- monoclinic La₄Y₂O₉ (C2/m, #12): PBEsol CBM effective mass 1.21 m0
- wurtzite InP (P6₃mc, #186): PBEsol (remark: without LO-TO splitting) ω_max(Γ) 326 cm⁻¹ [observed: InP (zincblende, F-43m): highest zone-centre phonon = 308.2 cm⁻¹ (4.2 K, quoted from earlier work)]
- monoclinic Cd₂As₃I (C2/c, #15), +1.5% biaxial strain in the (001) plane: PBEsol distance from As to its farthest first-shell neighbor 2.719 Å, out-of-plane strain ε⊥ for the (001) orientation -1.074 %
- trigonal MoNb₂N₃ (P3̄m1, #164): PBEsol (remark: doubtful: it includes the strain energy of another functional's geometry) E_form -0.87 eV/atom
- rhombohedral FeF3 (R-3c), +3% biaxial strain in the (0001) plane, other dimensions held: HSE03 net spin moment 0.00 μB per atom
- rhombohedral CdSiN₂ (R3m, #160), on the lattice of ZnSiN2: PBE (remark: doubtful: the gap is so narrow that the bands may be crossed or inverted) computed Eg 0.12 eV
- W2CoNi (Pmmm), +0.75% biaxial strain in the (001) plane: SevenNet-0 (machine-learned potential) strain energy per atom 1.465 meV atom⁻¹, half-trace of the in-plane stress tensor (compression negative) 2.416 GPa
- rhombohedral CsLuF₄ (R3̄m, #166): PBEsol density ρ 6.229 g/cm³, unit-cell edge length c 23.07 Å, mean bond length between the Cs site and its 6 nearest neighbours 2.869 Å
- GaN: GW (G₀W₀@PBEsol) computed Eg 3.16 eV [observed: band gap = 3.4 eV (hexagonal)]
- orthorhombic PdNi₇ (Pmmm, #47): PBE net spin moment 0.60 μB per atom
- monoclinic GaAlAs₂ (Cm, #8), Cm order: PBE+D3(BJ) (remark: doubtful: it includes the strain energy of another functional's geometry) total-energy difference E − E(ordered P1) -0.858 meV atom⁻¹
- hexagonal Co₂AgAl (P6̄m2, #187): PBE bulk resistivity × MFP, directional mean 11.70 10⁻¹⁶ Ω m², basal-plane ρλ 11.77 10⁻¹⁶ Ω m², out-of-plane (c-axis) ρλ product 11.57 10⁻¹⁶ Ω m²